Simulation summary

Q: What does PET-OMat-S (machine-learned potential) give for Na2FeCoAs2 (P-4m2, no. 115)?
A: The V/N is 17.8 A^3/atom.

Q: What does PBE give for MgZnPI (P3m1, no. 156) (under 2 GPa pressure)?
A: The V/N is 27.5 A^3/atom.

Q: What does PBE give for Sc2Ta2Al3GaSi4 (C2, no. 5)?
A: The V/N is 16.6 A^3/atom.

Q: What does PBEsol give for Nb2TaN3 (C2/m, no. 12)?
A: The V/N is 10.5 A^3/atom.

Q: What does GFN1-xTB (tight binding) give for Al7P2As5 (R3m) (+1% biaxial strain in the (0001) plane)?
A: The V/N is 21.8 A^3/atom.

Q: What does PET-OMat-S (machine-learned potential) give for PdNiZn2 (Pmmm, no. 47)?
A: The V/N is 13.3 A^3/atom.

Q: What does SevenNet-l3i5 (machine-learned potential) give for Si3C5 (P-43m, no. 215) (biaxial ε_∥ = -0.75%, (001) plane)?
A: The V/N is 9.3 A^3/atom.

Q: What does vdW-DF-C09 give for SbBN2 (R3m, no. 160)?
A: The V/N is 10.9 A^3/atom.

Task: estimate the PBE result for tetragonal BaNi2As2.
Answer: V/N 20.5 A^3/atom

Task: estimate the PBE result for nitratine (NaNO3) (R-3c) (+0.75% biaxial strain in the (0001) plane).
Answer: V/N 13.3 A^3/atom
When unstrained NaNO3 (R-3c) is measured, the volume is 12.50 Å³/atom (diffraction).

Q: What does MACE-MPA-0 (machine-learned potential) give for NiCu2Al (R-3m, no. 166) (uniaxial [0001] strain of +0.75%)?
A: The V/N is 12.5 A^3/atom.

Q: What does LDA give for B2 CoTi (Pm-3m) (remark: doubtful)?
A: The V/N is 12.2 A^3/atom.